* Pd2Cl5F3 [Cm], -3.6% biaxial strain in the (001) plane, other dimensions held: HSE06 hybrid DFT (remark: doubtful) computed energy gap 1.19 eV
* Ti3Cu4 [I4/mmm]: r2SCAN meta-GGA unit-cell edge length a 3.114 Å, unit-cell parameter c 19.78 Å, calculated density 6.887 g/cc, mean NN distance 2.574 Å, smallest first-neighbour distance of titanium 2.607 Å, largest Ti–ligand distance in the first coordination shell 3.140 Å; vs experiment: a = 3.13, c = 19.94 Å (tetragonal)
* H4NF [P63mc], at 9 GPa: DFT-LDA volume 7.2 Å^3/atom; vs experiment: H4NF (P63mc) at ambient pressure: volume 10.17 Å³/atom (diffraction)
* Ti4NbMo3N4 [I4mm]: r2SCAN meta-GGA calculated density 7.196 g/cc, mean NN distance 2.042 Å, unit-cell edge length a 4.376 Å, unit-cell parameter c 15.14 Å, nearest-neighbor distance averaged over Mo atoms 2.079 Å, nearest-neighbor distance averaged over Nb atoms 2.098 Å
* W3V [Cmmm]: DFT (PBEsol) volume 15.0 Å^3/atom
* Au8OF6 [R-3]: r2SCAN meta-GGA softest optical mode frequency at q = 0 (negative if unstable) -80.91 1/cm
* GaAlIn2As4 [P2/m]: PET-MAD-S 1.6 (machine-learned potential) highest Γ-point phonon frequency of the simulation cell 284.4 1/cm
* C54-titanium disilicide, +2.4% uniaxial strain along [100]: MACE-MPA-0 (machine-learned potential) volume 14.2 Å^3/atom; vs experiment: unstrained TiSi2 (Fddd): volume 14.14 Å³/atom (diffraction)
* MnCo5As [P4/mmm]: r2SCAN meta-GGA (remark: doubtful: it relaxed to a cell whose proportions differ from the given one's by over 8%) volume 12.7 Å^3/atom
* SiBr4 [I-42m]: vdW-DF2 computed energy gap 3.33 eV
* BiSbOSe2 [Cmc21]: DFT-LDA (remark: doubtful: it relaxed to a cell whose proportions differ from the given one's by over 8%) electron band mass 0.21 m_e
* Ca2Mg2Au4AlGa [C222], -4.5% biaxial strain in the (010) plane, other dimensions held: DFT (PBEsol) energy relative to the unstrained structure 43.10 meV per atom, avg. in-plane stress (+ = tension) -8.197 GPa
* TaMo6 [R-3m]: DFT-LDA electronic density of states near the Fermi level (within about 0.2 eV) 0.516 states/eV per atom
* Al4N3P [Pm], +1.5% biaxial strain in the (001) plane: HSE06 hybrid DFT volume 12.7 Å^3/atom
* ScSbO4 [P21/c]: r2SCAN meta-GGA directional harmonic mean hole mass ⟨1/m_h*⟩⁻¹ 1.849 m_e, Hill-averaged shear modulus G_H 103.6 GPa, E_Hill 264.5 GPa, ν_VRH 0.277, isotropic aggregate V_P 7.897 km s⁻¹
* Mg4CuGa [I422]: PET-MAD-S 1.6 (machine-learned potential) Hill-averaged shear modulus G_H 26.53 GPa, E_Hill 68.20 GPa, C11 75.30 GPa, C12 43.90 GPa, C13 36.94 GPa, C33 91.04 GPa
* InGa5BSb7 [R3m]: HSE12s volume 28.1 Å^3/atom
* scandium dioxide [P-1]: r2SCAN meta-GGA electronic density of states near the Fermi level (within about 0.2 eV) 0.316 states/eV per atom
* LiVF6 [Fm-3m]: HSE06 hybrid DFT computed energy gap 4.88 eV
* AuS2Cl [C2221]: PET-OMat-S+D3(BJ) (machine-learned potential) softest optical mode frequency at q = 0 (negative if unstable) 52.73 1/cm
* Al6As5Sb [Pmm2]: B3PW91 computed smallest valence-to-conduction band gap at the same k-point 2.017 eV
* PdSbAs [Pmn21]: HSE06 hybrid DFT B_0 109 GPa
* SrZnP [C2/m], on the lattice of CaZnP: r2SCAN0 computed smallest valence-to-conduction band gap at the same k-point 1.973 eV
* Y2Al2Se [R-3m]: r2SCAN meta-GGA volume 23.3 Å^3/atom
* AlBNP [P3m1], -3% uniaxial strain along [1-100]: HSE06 hybrid DFT computed smallest valence-to-conduction band gap at the same k-point 2.101 eV
* Rb3TaS2Se2 [Fmm2]: EV93 computed smallest valence-to-conduction band gap at the same k-point 2.672 eV
* La3Al4Ge2 [P-62m]: DFT (PBEsol) (remark: without LO-TO splitting) top zone-centre optical mode 287 1/cm
* Ba2MgO3 [P-3m1]: MACE-MPA-0 (machine-learned potential) ΔE_f -2.39 eV atom⁻¹
* RhSn2 [Fm-3m]: DFT (PBEsol) electronic density of states near the Fermi level (within about 0.2 eV) 0.386 states/eV per atom, average band velocity magnitude at E_F 8.422 10⁵ m/s, Hill-averaged shear modulus G_H 34.36 GPa, E_Hill 93.79 GPa, C11 165.9 GPa, C12 90.35 GPa
* Mg3ZnTe4 [P-43m]: DFT (PBEsol) (remark: without LO-TO splitting) top zone-centre optical mode 272 1/cm
* Ga4Al4TeSe7 [P3m1]: HSE06+D3(BJ) (remark: without LO-TO splitting) top zone-centre optical mode 473 1/cm
* Pd2PtSn4 [C2/m]: MACE-MPA-0 (machine-learned potential) ΔE_f -0.49 eV atom⁻¹